Q: What does HSEsol give for cubic Ba2OsInO6 (#225) (remark: not the ground state)?
A: The highest spin moment of any atom is 1.625 μB.

Q: What does HSE give for cubic LiScNiSi (#216)?
A: The atomic volume is 13.1 Å³ per atom.

Q: What does r²SCAN give for MgCu2SiSeTe3 (Cm) (+1.5% biaxial strain in the (001) plane)?
A: The minimum optical phonon frequency ω_min at the Γ point (imaginary modes negative) is 53.08 1/cm.

Q: What does GGA-PBEsol give for rhombohedral MgYCu3Ag (#160)?
A: The enthalpy of formation is -0.21 eV/atom.

Task: estimate the PET-OMat-S (machine-learned potential) result for orthorhombic Cs4Au2BiSb (#38).
Answer: Hill shear modulus 3.18 GPa, Hill-averaged Young's modulus 8.72 GPa, Poisson's ratio ν_H in the Hill approximation 0.371, v_L (polycrystal) 1.639 km/s, aggregate shear-wave velocity V_S 0.743 km/s and Debye temperature from elastic constants 69.98 K

Task: estimate the PET-OMat-S (machine-learned potential) result for Y4RuAg3 (P4/mmm).
Answer: minimum optical phonon frequency ω_min at the Γ point (imaginary modes negative) 44.85 1/cm

Q: What does GGA-PBEsol give for orthorhombic Mo2IrRh (#25)?
A: The compression modulus is 318 GPa.

Task: estimate the r²SCAN result for tetragonal V4CrFe (#123) (under biaxial strain of +2% in the (001) plane).
Answer: density of states within about 0.2 eV of the Fermi energy 0.682 states/eV per atom, E(ε) − E(0) 13.26 meV/atom and mean in-plane stress σ_∥ (positive = tensile) 8.334 GPa

Task: estimate the PET-MAD-S 1.6 (machine-learned potential) result for hexagonal LiAuSi2 (#187).
Answer: enthalpy of formation 0.49 eV/atom

Task: estimate the r²SCAN50 result for trigonal InAl5P4As2 (#156).
Answer: computed minimum direct band gap 4.503 eV

Q: What does PET-MAD-S 1.6 (machine-learned potential) give for rhombohedral Sr6Ca2N4Se (#160) (under biaxial strain of -0.8% in the (0001) plane)?
A: The atomic volume is 26.3 Å³ per atom.

Q: What does DFT-LDA give for orthorhombic Mg3BeC8 (#71)?
A: The computed E_gap is 2.42 eV.

Task: estimate the SevenNet-l3i5+D3(BJ) (machine-learned potential) result for α-Bi2SeO5 (Aem2) (+4.5% biaxial strain in the (001) plane).
Answer: atomic volume 17.0 Å³ per atom
As measured, unstrained Bi2SeO5 (Aem2) has a volume of 15.91 Å³/atom (293 K, diffraction).

Q: What does SevenNet-0 (machine-learned potential) give for rhombohedral ZnB2GeO6 (#148)?
A: The C44 is 38.97 GPa, the Poisson's ratio ν_H in the Hill approximation is 0.304, the v_L (polycrystal) is 7.209 km/s, the aggregate shear-wave velocity V_S is 3.825 km/s and the Debye temperature from elastic constants is 608.9 K.

Task: estimate the HSE result for trigonal ordered Hg0.2Zn0.8Te (#156).
Answer: computed E_gap 1.17 eV

Q: What does TASK give for CsKLi4LaAcAs4 (Cm)?
A: The harmonic mean of the directional hole effective masses is 0.480 m₀.